Simulation summary

SnSi6C (Pm) was studied in PBEsol (remark: doubtful), where its wavenumber of the lowest-lying optical phonon at the Brillouin zone centre (negative if imaginary) equals 47.30 cm-1.
Within r²SCAN+SOC, Ba2Zn4Al2SiGe (Amm2) is found to have an atomic volume of 21.7 Å3/atom.
Within r²SCAN+D3(BJ)+SOC, Cu2ScAlSe4 (I-42m) (biaxially strained by +0.5% in the (001) plane) is found to have an atomic volume of 22.5 Å3/atom.
Within LDA, ScGaZnO4 (R3m) (biaxially strained by -0.75% in the (0001) plane) is found to have an energy relative to the unstrained structure of 1.269 meV/atom and an average in-plane stress (tensile positive) of -2.507 GPa.
Mg4TeS3 (Cm) was studied in HSE06, where its crystallographic density Dx equals 2.651 g/cm3, its mean distance to the closest neighbouring atom equals 2.494 Å, its lattice parameter a equals 15.17 Å, its lattice parameter b equals 4.169 Å, its unit-cell parameter c equals 7.190 Å and its β angle of the conventional unit cell equals 117.9 degrees.
Experimentally, Sr2ZnMoO6 (I4/m) has a band gap of 2.7 eV (powder, diffuse reflectance). Sr2ZnMoO6 (I4/m) was studied in HSE06, where its theoretical Eg equals 3.79 eV.
MgScPt (Cmcm) was studied in r²SCAN, where its formation energy per atom equals -0.96 eV atom⁻¹.
Within r²SCAN, Ba3Si5 (P-62m) is found to have an electronic density of states near the Fermi level (within about 0.2 eV) of 0.329 states/eV per atom.